First-principles data

- hexagonal SrCu₃Ag₂ [P6/mmm, #191]: DFT-PBEsol bulk resistivity at room temperature 10 μΩ cm
- monoclinic Ba₂CaMgC₄O₁₂ [Pm, #6]: DFT-r2SCAN (remark: doubtful) hole conductivity effective mass (directional harmonic mean) 2.337 m₀
- tetragonal BSi₂As [I4̄2d, #122], -0.75% biaxial strain parallel to (001): evGW0@r²SCAN calculated bandgap energy 0.7 eV
- CoAsS [Pmn21], +2.4% shear strain between [010] and [001]: OFR2 calculated bandgap energy 0.0 eV; vs lab value: unstrained CoAsS (cobaltite, Pca21): band gap = 0.75 eV (298 K)
- rhombohedral P₂Te₂S [R3̄m, #166]: HSE06+D3(BJ) (remark: doubtful) electron band mass 0.10 m₀
- Cu2CdSnTe4 [I-42m], -0.8% uniaxial strain along [001]: revPBE0 calculated lowest direct band-gap energy E_dir 1.379 eV, strain energy per atom 0.227 meV/atom, uniaxial stress (tension positive) -0.289 GPa
- cubic hydrogen [Pa3̄, #205], at 2 GPa: HSE06+D3 calculated lowest direct band-gap energy E_dir 11.36 eV; vs lab value: H2 (solid, P63/mmc) at ambient pressure: band gap = 15.0 eV (solid molecular hydrogen)
- D03 triiron aluminide, +1% biaxial strain parallel to (001): MEAM (force field) volume 12 Å³/atom
- tetragonal lanthanum niobate [I4₁/a, #88], +1.6% biaxial strain parallel to (001): DFT-r2SCAN static k value 17; vs lab value: unstrained LaNbO4 (C2/c): static permittivity = 20 (ceramic, microwave frequency)
- hexagonal Sn₂PbSi [P6̄m2, #187], under uniaxial strain of -3% in the [0001] direction: DFT (LDA) calculated bandgap energy 0.0 eV
- tetragonal TiPtAl₂ [P4/mmm, #123]: rSCAN (remark: doubtful: it includes the strain energy of another functional's geometry) ΔEf -0.8 eV per atom
- cubic PdAg₃ [Pm3̄m, #221]: WC Fermi velocity averaged over the Fermi surface 9.270 10⁵ m/s
- monoclinic PtTeBr₂ [P2₁/m, #11], same cell size and shape as PtTeCl₂: GW (G0W0 from PBE) calculated bandgap energy 1.6 eV
- orthorhombic ordered In₀.₈Ga₀.₂As₀.₂Sb₀.₈ [Imm2, #44], at 4.5 GPa: PBE0 calculated lowest direct band-gap energy E_dir 1.169 eV
- BaN6 [Fddd]: DFT-HSE06 calculated bandgap energy 5.0 eV
- Sr2ZnHg3Al4 [Amm2]: DFT-HSE06 ΔEf -0.3 eV per atom
- cubic lead metasilicate [Pm3̄m, #221], -3% biaxial strain parallel to (001): DFT-r2SCAN strain energy per atom 17.33 meV/atom, direction-averaged in-plane stress σip (positive for tension) -9.544 GPa
- orthorhombic CsRb₂MgI₅ [Immm, #71]: AM05 calculated lowest direct band-gap energy E_dir 3.044 eV
- trigonal Rh₂In₃ [P3̄m1, #164]: HISS calculated bandgap energy 0.0 eV
- tetragonal CdPd₅As [P4/mmm, #123]: DFT-r2SCAN unit-cell parameter a 4.008 Å, unit cell dimension c 7.031 Å, calculated density 10.58 g/cc, average nearest-neighbor distance 2.589 Å; vs lab value: a = 3.976, c = 6.987 Å (powder XRD)
- La2Zr2O7 [Fd-3m]: MACE-MPA-0 (machine-learned potential) ΔEf -3.6 eV per atom; vs lab value: formation enthalpy = -4102 kJ/mol (powder, 298 K, high-temperature oxide melt drop solution calorimetry)
- monoclinic Zn₂GaAl₂ [P2/m, #10]: PET-OMat-S (machine-learned potential) lowest zone-center optical phonon frequency (negative if imaginary) -67.11 cm-1
- RbCsMgBrCl3 [I4mm], +1% biaxial strain in the (001) plane: PET-OMAD-S (machine-learned potential) lowest zone-center optical phonon frequency (negative if imaginary) 45.78 cm-1
- cubic SrInO₃ [Pm3̄m, #221]: LDA (VWN) near-Fermi-level density of states (DOS, window half-width ≈ 0.4 eV) 0.752 states/eV per atom